Task: estimate the DFT-r2SCAN result for FeIn2Te4 (Cm) (remark: the magnetic order is undecided).
Answer: max. atomic moment 3.35 Bohr magnetons and ferromagnetic stabilization energy relative to the lowest competing magnetic order -116 meV per magnetic atom

Q: What does r²SCAN+rVV10 give for troilite FeS?
A: The max. atomic moment is 3.16 Bohr magnetons, the magnetization is 0.00 T and the ferromagnetic stabilization energy relative to the lowest competing magnetic order is -297 meV per magnetic atom.
When it is measured, the ordered moment is 3.21 μB (for Fe).

Task: estimate the DFT-r2SCAN result for LiTi(CN2)2 (R-3m) (remark: the magnetic order is undecided).
Answer: max. atomic moment 0.70 Bohr magnetons, magnetization 0.14 T and ferromagnetic stabilization energy relative to the lowest competing magnetic order -2 meV per magnetic atom

Task: estimate the DFT-r2SCAN result for Ti9Mo3Al4 (Pm-3m).
Answer: max. atomic moment 1.40 Bohr magnetons, magnetization 0.00 T, magnitude of the spin polarisation P at the Fermi energy 0.00 % and ferromagnetic stabilization energy relative to the lowest competing magnetic order -23 meV per magnetic atom

Q: What does r²SCAN+U give for CsCr2OsO6 (P312) (remark: the magnetic order is undecided)?
A: The max. atomic moment is 2.43 Bohr magnetons, the magnetization is 0.21 T and the ferromagnetic stabilization energy relative to the lowest competing magnetic order is -46 meV per magnetic atom.

Q: What does DFT-r2SCAN give for TiMn (Pm-3m) (remark: the magnetic order is undecided)?
A: The max. atomic moment is 2.51 Bohr magnetons, the magnetization is 0.39 T, the magnitude of the spin polarisation P at the Fermi energy is 76 % and the ferromagnetic stabilization energy relative to the lowest competing magnetic order is 1 meV per magnetic atom.

Q: What does DFT-r2SCAN give for Y8Si (P21/c) (remark: the magnetic order is undecided)?
A: The max. atomic moment is 0.42 Bohr magnetons, the magnetization is 0.19 T, the magnitude of the spin polarisation P at the Fermi energy is 2 % and the ferromagnetic stabilization energy relative to the lowest competing magnetic order is 1 meV per magnetic atom.

Q: What does r²SCAN+rVV10 give for NdFeTe3 (P4/nmm) (remark: 4f moments left out)?
A: The max. atomic moment is 3.19 Bohr magnetons, the magnetization is 0.00 T, the magnitude of the spin polarisation P at the Fermi energy is 0.00 % and the ferromagnetic stabilization energy relative to the lowest competing magnetic order is -296 meV per magnetic atom.

Q: What does DFT-r2SCAN give for Na2CoO3 (Cmc21)?
A: The max. atomic moment is 2.80 Bohr magnetons, the magnetization is 0.00 T and the ferromagnetic stabilization energy relative to the lowest competing magnetic order is -308 meV per magnetic atom.

Q: What does DFT-HSE06 give for MnFeGa2Rh4O12 (P-6m2)?
A: The max. atomic moment is 3.75 Bohr magnetons and the magnetization is 0.00 T.

Task: estimate the DFT-HSE06 result for ZnMnO2 (P3m1).
Answer: max. atomic moment 3.99 Bohr magnetons, magnetization 0.00 T and ferromagnetic stabilization energy relative to the lowest competing magnetic order -121 meV per magnetic atom

Q: What does r²SCAN+U give for Zn2FeScO5 (Pca21)?
A: The max. atomic moment is 3.80 Bohr magnetons, the magnetization is 0.00 T and the ferromagnetic stabilization energy relative to the lowest competing magnetic order is -133 meV per magnetic atom.

Q: What does DFT-r2SCAN give for V5Mn4C3 (I4/mmm)?
A: The max. atomic moment is 2.58 Bohr magnetons, the magnetization is 0.56 T and the magnitude of the spin polarisation P at the Fermi energy is 15 %.

Q: What does DFT-r2SCAN give for Cu2RuO5 (Imma)?
A: The max. atomic moment is 0.50 Bohr magnetons, the magnetization is 0.00 T, the magnitude of the spin polarisation P at the Fermi energy is 0.00 % and the ferromagnetic stabilization energy relative to the lowest competing magnetic order is -9 meV per magnetic atom.

Q: What does r²SCAN+rVV10 give for CoTi2Te5 (C2/m) (remark: the magnetic order is undecided)?
A: The max. atomic moment is 1.22 Bohr magnetons, the magnetization is 0.03 T, the magnitude of the spin polarisation P at the Fermi energy is 7 % and the ferromagnetic stabilization energy relative to the lowest competing magnetic order is 0.0 meV per magnetic atom.

Task: estimate the DFT-HSE06 result for Cu2ZnO4 (Fd-3m).
Answer: max. atomic moment 1.11 Bohr magnetons, magnetization 0.66 T and ferromagnetic stabilization energy relative to the lowest competing magnetic order 17 meV per magnetic atom